First-principles data

compound; symmetry; case; lab value; functional; remark; result
Rh4NiCu; P3m1; -2.4% uniaxial strain along [0001]; -; WC; -; net moment 0.2 μB/atom
Ca2AsN3; Cmc21; -; -; DFT (PBEsol); -; energy of formation -0.7 eV/atom
CdIn2GeP4; I-42m, #121; -; -; TM; -; hole mass (harmonic mean over directions) 0.187 m_e
C6N4; P21/c, #14; external pressure of 6 GPa; -; LMBJ; -; theoretical smallest direct gap 2.013 eV
isoferroplatinum (FePt3); -; external pressure of 5 GPa; FePt3 (Pm-3m) at ambient pressure: volume 14.42 Å³/atom (diffraction); MEAM (force field); not the ground state; volume 14 Å³/atom
TaVSi6C8; Pm; -; -; r2SCAN meta-GGA; -; net moment 0.1 μB/atom
VTi2S2Se4; P3m1, #156; fixed TaTi2S2Se4 cell; -; r2SCAN meta-GGA; -; net moment 0.1 μB/atom
Ca4PtAg; C2/c, #15; (001) plane strained biaxially by +0.8%; -; DFT (PBEsol); -; theoretical band gap 0.0 eV
NdCuAl; P-62m, #189; -; saturation moment per atom 0.6 μB (Fe2P type, printed per rare-earth atom); r2SCAN meta-GGA; -; net moment 1.1 μB/atom
BaAg2IrF8; P2/m, #10; -; -; optB88-vdW; -; "density of states within about 0.4 eV of the Fermi level 0.515 states/eV per atom; spin polarisation near the Fermi level -30.59 %; largest spin moment on one atom 0.538 μB"
TaSe2; R-3m; -; -; rev-vdW-DF2; -; "density of states within about 0.2 eV of the Fermi level 0.546 states/eV per atom; mean Fermi velocity 5.019 10⁵ m/s"
naphthalene (C10H8); -; external pressure of 0.5 GPa; -; TASK; -; mean electron mass 3.91 m_e